Compound, Symmetry, Method, Result, lab value
antifluorite Mg2Sn, -, r²SCAN+rVV10, a-axis lattice constant 6.741 Å, "a = 6.765 Å (antifluorite, 298 K)"
orthorhombic perovskite SmFeO3, -, vdW-DF3-opt2, a-axis lattice constant 5.662 Å; b-axis length 7.644 Å; c-axis lattice parameter 5.345 Å, "a = 5.592, b = 7.706, c = 5.398 Å (diffraction, on the paper's own axes)"
Na6Si3OS8, P21/c, vdW-DF2, a-axis lattice constant 6.897 Å; b-axis length 14.464 Å; c-axis lattice parameter 17.804 Å; β angle 111.30 degrees, -
half-Heusler HoNiSb, -, RPBE, a-axis lattice constant 6.394 Å, a = 6.262 Å (powder)
CsYZnSe3, Cmcm, r²SCAN+D4, a-axis lattice constant 4.139 Å; b-axis length 15.928 Å; c-axis lattice parameter 10.936 Å, "a = 4.141, b = 15.815, c = 10.928 Å (153 K, diffraction, on the paper's own axes)"
geikielite (MgTiO3), -, optB86b-vdW, a-axis lattice constant 5.069 Å; c-axis lattice parameter 13.915 Å, "a = 5.056, c = 13.902 Å (geikielite, powder, 298 K, average of database entries)"
cotunnite-type PbBr2, Pnma, DFT (PBEsol), a-axis lattice constant 7.955 Å; b-axis length 4.679 Å; c-axis lattice parameter 9.612 Å, "a = 8.059, b = 4.732, c = 9.54 Å (diffraction, on the paper's own axes)"
Zn3In2S6, P3m1, rev-vdW-DF2, a-axis lattice constant 3.880 Å; c-axis lattice parameter 18.319 Å, "a = 3.87, c = 18.9 Å (diffraction)"
orthorhombic PdS2, -, DFT-LDA, a-axis lattice constant 5.456 Å; b-axis length 5.519 Å; c-axis lattice parameter 7.012 Å, "a = 5.46, b = 5.541, c = 7.531 Å (diffraction, on the paper's own axes)"
BaZnP2O7, P-1, BLYP, a-axis lattice constant 5.501 Å; b-axis length 7.788 Å; c-axis lattice parameter 7.740 Å; unit-cell parameter α 102.88 degrees; β angle 95.26 degrees; γ 93.73 degrees, -
Na2CdGe2S6, Cc, rev-vdW-DF2, a-axis lattice constant 7.270 Å; b-axis length 12.693 Å; c-axis lattice parameter 11.624 Å; β angle 98.48 degrees, -
NaI, Fm-3m, DFT-LDA, a-axis lattice constant 6.260 Å, a = 6.473 Å
Ba2SmInTe5, Cmc21, r²SCAN+D3, a-axis lattice constant 4.570 Å; b-axis length 20.339 Å; c-axis lattice parameter 14.207 Å, "a = 4.535, b = 20.151, c = 14.086 Å (153 K, diffraction, on the paper's own axes)"
NdFeO3, Pnma, PBE0, a-axis lattice constant 5.613 Å; b-axis length 7.762 Å; c-axis lattice parameter 5.439 Å, "a = 5.578, b = 7.764, c = 5.455 Å (295 K, powder XRD, on the paper's own axes)"
PrNi5, P6/mmm, B3LYP, a-axis lattice constant 5.010 Å; c-axis lattice parameter 4.089 Å, "a = 4.957, c = 3.976 Å (CaCu5 type)"
SrZrO3, Pnma, DFT (PBEsol), a-axis lattice constant 5.816 Å; b-axis length 8.165 Å; c-axis lattice parameter 5.760 Å, "a = 4.101 Å (perovskite, on the paper's own axes)"
TaCl4, C2/m, PBE+D3, a-axis lattice constant 11.859 Å; b-axis length 6.773 Å; c-axis lattice parameter 8.230 Å; β angle 131.62 degrees, "a = 11.898, b = 6.775, c = 8.145 Å (diffraction cell quoted from ICSD 402406, on the paper's own axes)"
β-GaS, P63/mmc, HSEsol, a-axis lattice constant 3.561 Å; c-axis lattice parameter 16.101 Å, a = 3.586 Å (GaS type)
L21 Rh2MnGe, -, LAK, a-axis lattice constant 6.132 Å, "a = 5.993 Å (L21, 298 K)"
Ba3Bi2TeO9, P-3c1, DFT (PBE), a-axis lattice constant 6.262 Å; c-axis lattice parameter 15.000 Å, "a = 6.183, c = 14.864 Å (diffraction)"
YNiSi3, Cmmm, r²SCAN+D4, a-axis lattice constant 3.910 Å; b-axis length 20.887 Å; c-axis lattice parameter 3.941 Å, "a = 3.93, b = 21.021, c = 3.96 Å (single crystal, single-crystal X-ray diffraction, on the paper's own axes)"
Y5Sn3, P63/mcm, BEEF-vdW, a-axis lattice constant 8.990 Å; c-axis lattice parameter 6.569 Å, "a = 8.902, c = 6.536 Å (precipitate in Ti alloy)"
zircon-type LuPO4, -, HSE06 hybrid DFT, a-axis lattice constant 6.827 Å; c-axis lattice parameter 5.952 Å, "a = 6.792, c = 5.955 Å (zircon)"
KV4O10, Cmcm, HSEsol, a-axis lattice constant 3.610 Å; b-axis length 11.411 Å; c-axis lattice parameter 18.782 Å, "a = 3.678, b = 11.612, c = 18.633 Å (diffraction, on the paper's own axes)"